crystal, space group, system, method, remark, result, experimental value
Ti₂Ni, "Fd-3m, no. 227", at 6 GPa, AM05, "doubtful: the average over energy may be far from the value at the Fermi level itself, and can even change the other way", density of states within about 0.4 eV of the Fermi level 1.442 states/eV per atom, -
Mg₃Zn₄O₇, "R3m, no. 160", R3m order with 43% unlike pairs, r²SCAN, -, calculated smallest direct gap 1.820 eV, -
WMoS4, Pmma, at 2 GPa, r2SCAN+rVV10, -, volume 17.4 Å³/atom, -
TiVSi2, Cmmm, at 4 GPa, GGA-PBE, -, volume 13.5 Å³/atom, -
Ga₂TeSe, "R3m, no. 160", -, SevenNet-0+D3(BJ) (machine-learned potential), -, lowest optical phonon at the zone centre (negative if imaginary) 36.55 cm⁻¹, -
AgCu7O4, R-3m, -, PBE+D3(BJ), doubtful: it includes the strain energy of another functional's geometry, formation energy -0.23 eV/atom, -
FeB-type TiSi, -, +3% uniaxial strain along [010], GGA-PBE, without LO-TO splitting, highest zone-center phonon frequency 425 cm-1, -
α-GeSe, "Pnma, no. 62", -4.5% uniaxial strain along [001], GW (G0W0 from PBEsol), -, calculated band gap 0.70 eV, unstrained GeSe (Pnma): band gap 1.2 eV (optical)